Compound; Symmetry; System; Theory; Remark; Result; measured
trigonal ZnAl2(10-10) surface; P-3m1; -; r2SCAN; -; workfunction 4.27 eV; -
monoclinic Sc5Te8; C2/m; -; the Boltzmann equation for a metal (r2SCAN, scaled by Ziman's formula, with PBEsol's spin-orbit correction); -; phonon-limited resistivity at 77 K from the Ziman formula (r2SCAN, including any spin-orbit correction) 11.29 micro-ohm cm; -
orthorhombic Sr2Zn2Al; Immm; -; r2SCAN; -; "calculated density 4.20 g cm⁻³; ΔE vs. competing phases -5 meV atom⁻¹; cohesive energy of the solid 2.28 eV per atom; DOS at E_F 0.59 per eV per atom"; -
trigonal CuScS2; P3m1; -; r2SCAN; -; ΔH_f -1.49 eV per atom; -
rhombohedral In3Se4; R-3m; wavelength: 633, thickness: 10; PBEsol, for the best-conducting or the mean polarisation; above a zero of ε1 at 1.09 eV that is too damped to count; lowest plasmon energy for the most conductive or the average polarisation 14.81 eV; -
monoclinic FeCoSi2; P21; -; r2SCAN; -; "absolute ratio of negative- to positive-Grüneisen mode contributions to thermal expansion at 300 K, calculated with r²SCAN 0.00 %; r2SCAN full-QHA average linear CTE at 300 K 9.2 ×10⁻⁶ K⁻¹"; -
rhombohedral Sr2Mg2Zn15; R-3m; -; linear response in r2SCAN; -; EPC constant λ 0.48; -
rhombohedral Sc4HfN5; R-3m; -; r2SCAN, from the Fermi surface; -; directionally averaged Drude plasma energy 4.18 eV; -
CaAl2O4; P21/c; -; r2SCANh; -; ΔH_f -3.34 eV per atom; formation enthalpy = -560 kcal/mol (298 K)
tetragonal Sc2MgGa2; P4/mbm; -; r2SCAN; -; electrical resistivity at 300 K 41.3 micro-ohm cm; -
rhombohedral Ca2Rh3Ge; R-3m; -; linear response in r2SCAN; -; EPC constant λ 0.39; -
rhombohedral Sb3SiSe6; R3; -; r2SCAN; -; calculated minimum direct energy gap 0.80 eV; -
CoNiGa2; P4/mmm; -; r2SCAN; -; ΔH_f -0.28 eV per atom; -
trigonal Bi2Se; P-3m1; -; r2SCAN+D4; -; ⟨ε_2^inter⟩ (λ = 800–2500 nm) 23.7; -
triclinic CaAs2P; P-1; -; HSE06; -; total magnetic moment per atom 0.00 Bohr magnetons per atom; -
monoclinic KAg3Te2(20-5) surface; C2/m; -; r2SCAN+rVV10; perhaps lowered by a distortion; E_surf 0.41 J m-2; -
monoclinic La5Ge5Si2; C2/m; -; r2SCAN, from the optical spectrum; -; free-carrier plasma energy 2.73 eV; -
hexagonal YHf2B6; P6/mmm; -; r2SCAN; -; "C*_ab 1; L* 73; b* (yellowness/blueness) 0.5; minimum plasma frequency over polarization directions 3.37 eV; solar absorptance of a flat surface 50 %; daylight transmittance at a film thickness of 10 nm 29 %"; -
CsCl-type TaW; -; -; r2SCAN; -; bulk modulus 258 GPa; -
tetragonal Cd4BeTe5; I-4; -; B3LYP; -; "ε_inf 7.29; lowest optical phonon frequency at Γ 48 cm⁻¹; wavenumber of the highest vibrational mode at the Brillouin zone center with TO–LO splitting 383 cm⁻¹"; -
cubic Mg2PdIn(110) surface; F-43m; -; r2SCAN; -; workfunction 3.93 eV; -
tetragonal Zr2Pd3Cd; P4/mmm; -; r2SCAN; -; "calculated density 9.36 g cm⁻³; ΔE vs. competing phases 77 meV atom⁻¹; cohesive energy of the solid 4.71 eV per atom; DOS at E_F 0.67 per eV per atom"; -
cubic In4SbS8; F-43m; -; r2SCAN; -; rms group velocity of electrons at the Fermi energy 5.63 10⁵ m/s; -
cubic HfO2; -; -; HSE06; -; calculated minimum direct energy gap 5.41 eV; HfO2 (monoclinic, P21/c): smallest direct gap = 5.61 eV (powder, 300 K, diffuse reflectance)
monoclinic Sc5S7; C2/m; -; r2SCAN; -; electrical resistivity due to phonon scattering at 300 K in the direction of highest conductivity (r²SCAN plus any spin-orbit coupling correction) 37.09 micro-ohm cm; -
orthorhombic K2Zn5As4; Cmcm; -; Boltzmann equation in r2SCAN+rVV10; -; "coherence fraction κ_C/(κ_P + κ_C) at 300 K in vdW-corrected r2SCAN 18.47 %; max-to-min anisotropy ratio of the phonon thermal conductivity at 300 K from r²SCAN BTE calculations 1.26; smallest principal value of the lattice thermal conductivity tensor at 300 K from the Boltzmann transport equation with r²SCAN 1.33 W m⁻¹ K⁻¹; mean relative phonon linewidth at 300 K (dispersion-corrected r2SCAN) 4.5 %; orientation-averaged phonon thermal conductivity at 300 K from r²SCAN Boltzmann transport calculations 1.54 W m⁻¹ K⁻¹"; -
gupeiite (Fe3Si); -; -; r2SCAN; -; "calculated density 7.31 g cm⁻³; ΔE vs. competing phases 15 meV atom⁻¹; cohesive energy of the solid 4.87 eV per atom"; density = 7.15 g/cm³ (gupeiite)
cubic KDyCu6O8; Pm-3; -; r2SCAN+U; 4f levels left out; calculated minimum direct energy gap 1.09 eV; -
cubic MnCo(210) surface; Pm-3m; -; r2SCAN; -; workfunction 4.04 eV; -
Ca3Ti2O7; Cmcm; (111) surface; r2SCAN; -; E_surf 1.18 J m-2; -
cubic Li2IrIn; F-43m; -; r2SCAN, for the best-conducting or the mean polarisation; -; lowest plasmon energy for the most conductive or the average polarisation 5.60 eV; -
tetragonal TiTa8; I4/mmm; -; PBEsol; -; "shear modulus 59 GPa; elastic modulus 160 GPa"; -